HSE06@PBE predicts that a two-dimensional crystal of GeS (on the lattice of GeSe) has an ionisation energy of 5.42 eV.

PBE+D3 gives Ba₃Sn₃SiGe₂ [R32] a DOS within ~0.2 eV of EF of 0.479 states/eV per atom.

DFT-PBE predicts that gray antimony (Sb) (+2% biaxial strain in the (0001) plane, other dimensions held) has a total energy per atom referenced to zero strain of 8.478 meV per atom and an average in-plane normal stress (+ tensile, − compressive) of 2.066 GPa.

DFT-r2SCAN gives Pb₂STe [Pmm2] an electron effective mass of 0.22 mₑ.

DFT-HSE06 predicts that CuInC₂O₆ [R-3] (at 1.5 GPa) has a computed VBM–CBM gap of 2.09 eV.

DFT-PBE predicts that InGaP₂ [P3m1] (+5.4% shear strain between [1-100] and [11-20]) has a total energy per atom referenced to zero strain of 8.187 meV per atom and a τ_shear of 2.018 GPa.

PBE+D3(BJ) predicts that WMo₃S₈ [Imm2] (-1.5% biaxial strain in the (010) plane) has a total energy per atom referenced to zero strain of 7.563 meV per atom and an average in-plane normal stress (+ tensile, − compressive) of -4.546 GPa.

DFT-PBEsol predicts that TaNbO₅ [C2/m] (-3.6% uniaxial strain along [010], other dimensions held) has a total energy per atom referenced to zero strain of 32.68 meV per atom and a uniaxial tensile stress (negative in compression) of -19.17 GPa.

PET-MAD-S 1.6 (machine-learned potential) gives MgAl₃B₈ [Pmmm] (+1.2% biaxial strain in the (001) plane) (remark: without LO-TO splitting) a highest optical phonon frequency at Γ of 883 cm^-1.

DFT-r2SCAN gives wurtzite CdS [P63mc] a directionally averaged hole effective mass (harmonic mean) of 0.404 mₑ and a temperature of fusion (T_fus) of 1541 K. When it is measured, the hole mass is 0.8 m_e (300 K) and the melting point is 1750 K (wurtzite, under pressure above 3.85 bar).

PET-OMat-S (machine-learned potential) gives TiPdSi₂ [Pmc2₁] (+0.5% biaxial strain in the (100) plane) a V/N of 15.0 Å^3/atom.

DFT-PBEsol predicts that Ti₂CuAl [Cmmm] (+1.2% uniaxial strain along [100]) has a V/N of 14.8 Å^3/atom.

PBE+D3 predicts that GeSSe [P3m1] has a V/N of 21.7 Å^3/atom.

revTPSS predicts that Ga₃AlN₄ [Pm] (-2% biaxial strain in the (001) plane) has a directionally averaged hole effective mass (harmonic mean) of 0.514 mₑ.

DFT (LDA) predicts that cubic SnTe has a bulk modulus B of 52 GPa. Measurements on SnTe (Fm-3m) find a bulk modulus of 43.3 GPa (cubic, single crystal, 250 K, from single-crystal elastic constants).

rVV10 gives TaWO₄ [P-6m2] (-0.75% biaxial strain in the (0001) plane) an a-axis lattice constant of 2.907 angstrom, a unit-cell parameter c of 9.857 angstrom, a ρ_calc of 9.871 g/cm3, a mean nearest-neighbor separation of 2.075 angstrom, a minimum first-shell distance around W of 2.078 angstrom and a longest W bond length in the first coordination shell of 2.078 angstrom.

DFT-PBE predicts that rock-salt NaCl [Fm-3m] has a V/N of 23.1 Å^3/atom. In the lab, it shows a volume of 22.43 Å³/atom (diffraction).

WC predicts that cubic SrZrO₃ (remark: without LO-TO splitting) has a highest optical phonon frequency at Γ of 584 cm^-1.

r2SCAN+rVV10 predicts that TaMo₂ReS₈ [P2/m] has a DOS within ~0.4 eV of EF of 0.561 states/eV per atom.

PBEsol+D3(BJ) predicts that HgZn₃Se₂Te₂ [P3m1] (+3% biaxial strain in the (0001) plane) has a total energy per atom referenced to zero strain of 12.22 meV per atom and an average in-plane normal stress (+ tensile, − compressive) of 2.331 GPa.

DFT-PBE gives a two-dimensional crystal of ZnAl₂Se₄ an ionisation energy of 4.70 eV.

DFT (LDA) predicts that Al₂AsP [P-4m2] (+3% uniaxial strain along [001], other dimensions held) has a mean nearest-neighbor separation of 2.406 angstrom, a minimum first-shell distance around P of 2.392 angstrom and a longest P bond length in the first coordination shell of 2.392 angstrom.

DFT-PBE gives In₃BP₂As₂ [Pm] a computed VBM–CBM gap of 0.00 eV.

MACE-MPA-0 (machine-learned potential) predicts that SiGe₃ [P3m1] (+0.75% biaxial strain in the (0001) plane) has a V/N of 22.9 Å^3/atom.

MACE-MPA-0 (machine-learned potential) predicts that KNa₂PS₄ [I-42m] (on the lattice of KAg2PS4) (remark: without LO-TO splitting) has a highest optical phonon frequency at Γ of 527 cm^-1.

WC gives MoN [P-6m2] (on the lattice of NbN) a DOS within ~0.2 eV of EF of 0.619 states/eV per atom and a Fermi-surface average of vF of 5.589 10⁵ m/s.

AM05 gives a two-dimensional crystal of InSbSe₃ (remark: doubtful) a workfunction of 5.43 eV.

DFT-PBE gives EuNi₂Ge₂ [I4/mmm] an a-axis lattice constant of 4.135 angstrom, a unit-cell parameter c of 10.06 angstrom, a ρ_calc of 8.007 g/cm3 and a mean nearest-neighbor separation of 2.545 angstrom. Experiment gives it a = 4.144, c = 10.15 Å (ThCr2Si2-type tetragonal, 300 K, quoted from earlier experiment).

MACE-MPA-0 (machine-learned potential) gives Si₃GeSn₂ [I-4m2] (+2.25% shear strain between [001] and [110]) a total energy per atom referenced to zero strain of 1.400 meV per atom and a τ_shear of 0.783 GPa.

rev-vdW-DF2 predicts that Sr₂HfTiO₆ [Pmm2] (remark: doubtful) has a directionally averaged hole effective mass (harmonic mean) of 1.404 mₑ.

DFT-PBEsol gives Cd₄STe₃ [Pm] a ρ_calc of 6.059 g/cm3, a mean nearest-neighbor separation of 2.707 angstrom, an a-axis lattice constant of 7.167 angstrom, a lattice constant b of 4.179 angstrom, a unit-cell parameter c of 7.934 angstrom and a conventional unit cell angle β of 94.55 °.

DFT-PBEsol gives CaSrZr₂O₆ [Amm2] a computed VBM–CBM gap of 3.51 eV.